Simulation summary

According to DFT (PBE), BaCuTe₃Y (Cmcm) has an E_form of -1.27 eV per atom. At the DFT (PBE) level, CrB-type niobium monoboride (spin-unpolarized) shows an E_form of -0.80 eV per atom. At the r2SCAN meta-GGA level, Cu₅Na₂S₅ (R3m) shows a magnetization M of 0.00 μB per atom. According to r2SCAN meta-GGA, ThCr2Si2-type Co₂RbSe₂ (I4/mmm) has an E_form of -0.60 eV per atom. At the r2SCAN meta-GGA level, HfO₂Zr (P6̄) shows a mean atomic volume of 12.7 A^3/atom. According to the Bethe-Salpeter equation (on r2SCAN's bands), CoH₅Sr₂ (P4/nmm) (gap: HSE06) has a BSE binding energy of the lowest singlet exciton of 0.150 eV, a first bright exciton energy above S1 of 0.000 meV, a total oscillator strength of the first bright excitonic transition of 0.44 per nm³, a lowest bright exciton oscillator strength for optimally polarised light of 1.3 per nm³ and a singlet–triplet energy gap ΔEST of 138.3 meV. According to DFT (PBE), L10 NiZn has a modulus of rigidity (G) of 63 GPa and a Young's modulus E of 166 GPa. According to DD-r2SCANH with spin-orbit coupling, Ba3SiO2 (Pm) has a smallest vertical gap relative to the band gap Eg, both from DD-r2SCANH of 0.02 eV. According to r2SCAN+U, CrKO₆Ti₂ (C2/m) has an E_form of -2.89 eV per atom. At the HSE06+D3 level, Cu₂GaI₅ (C2) shows a calculated bandgap of 2.47 eV. At the r2SCAN+rVV10 level, RbSbTe₂ (P6₃/mmc) shows a mean atomic volume of 36.8 A^3/atom. According to r2SCAN meta-GGA, α-tantalum oxyphosphate has a mean atomic volume of 11.9 A^3/atom. Experiment gives TaO(PO4) (P21/c) a volume of 14.08 Å³/atom (diffraction). At the r2SCAN+U level, Cr₂Nb₄O₁₃ (C2/m) shows a calculated minimum direct band gap of 1.77 eV. At the r2SCAN0 level, AlF₆MgRb (F4̄3m) shows a calculated minimum direct band gap of 11.19 eV, a ρ_calc of 3.65 g cm⁻³ and an energy above the lowest-energy combination of other phases of 84 meV per atom. According to HSE06 hybrid DFT, Ga2(BO3)F3 (P21212) has a calculated minimum direct band gap of 6.48 eV. According to r2SCAN+rVV10, ClF₅Sc₂ (Pm) has a mean atomic volume of 18.9 A^3/atom. At the r2SCAN+rVV10 level, O₄Te₁₀Th₃Y₃ (Amm2) shows a mean atomic volume of 24.7 A^3/atom. At the DFT (PBE) level, EuGd₂O₄ (Cmcm) shows a ρ_calc of 8.16 g cm⁻³, an energy above the lowest-energy combination of other phases of 54 meV per atom, an E_coh of 6.33 eV per atom and a DOS(EF) of 0.31 per eV per atom. At the r2SCAN meta-GGA level, GeMn₂Rh₃ (P3̄m1) shows an E_form of -0.57 eV per atom. At the HSE06 hybrid DFT level, RbBiF₆ (rubidium hexafluorobismuthate) (R3̄) shows a calculated bandgap of 5.93 eV. According to HSE06 hybrid DFT, IK₂MgSb (P4/nmm) has a calculated bandgap of 1.83 eV. According to r2SCAN meta-GGA, kiddcreekite (Cu₆S₈SnW) has an E_form of -0.35 eV per atom. At the DFT (PBE) level, HgRb₂SnTe₄ (I4̄2m) shows an E_form of -0.57 eV per atom. According to r2SCAN meta-GGA, AlF3 (R-3m) has a ρ_calc of 2.60 g cm⁻³ and an energy above the lowest-energy combination of other phases of 260 meV per atom. Experimentally, AlF3 (trigonal, R-3c) has a density of 3.1 g/cm³.